Calculated properties

SevenNet-l3i5+D3(BJ) (machine-learned potential) predicts that tetragonal Sr$_{2}$Ca$_{2}$SbBiO [I4mm] has a frequency of the lowest Γ-point optical mode (negative values denote imaginary frequencies) of 54.68 1/cm.
optPBE-vdW gives rhombohedral Au [R-3m] a DOS within ~0.2 eV of E$_{F}$ of 0.299 states/eV per atom and an average Fermi velocity of 12.88 10⁵ m/s.
r2SCAN gives a (010) thin film of CaPb$_{2}$Te$_{3}$ (about 10 Å thick, with strontium in place of the outermost calcium) a calculated E$_{g}$ of 1.22 eV.
PBEsol gives $\mathrm{Va_{N}}^{×}$ (next to 2 Ti and 4 Zr) in tetragonal Zr$_{2}$Ti$_{2}$VN$_{5}$ [I4mm] (supercell of 50 atoms) a DOS within ~0.4 eV of E$_{F}$ of 0.458 states/eV per atom.
HSE06 gives triclinic MnPdNi$_{4}$ [P-1] a magnetic moment per atom of 1.31 μB per atom.
PBEsol+SOC gives MnCuO2 [I4122] a DOS within ~0.4 eV of E$_{F}$ of 0.504 states/eV per atom, a largest on-site spin moment of 3.312 μ_B and a maximum on-site orbital magnetic moment (absolute value) of 0.014 μ_B. As measured, MnCuO2 (triclinic, magnetically ordered, P-1) has an ordered moment of 3.05 μB (powder, for Mn, earlier neutron diffraction).
PET-OMat-S+D3(BJ) (machine-learned potential) predicts that orthorhombic ZnGeN$_{2}$ [Pna2$_{1}$] has a formation energy from the elements of -0.34 eV atom⁻¹.
r2SCAN gives Pt substituting for Si in chalcopyrite MgSiAs2 [I-42d] (1 in 16) a total spin magnetic moment of the cell of 2 μ_B and a largest on-site spin moment of 0.436 μ_B.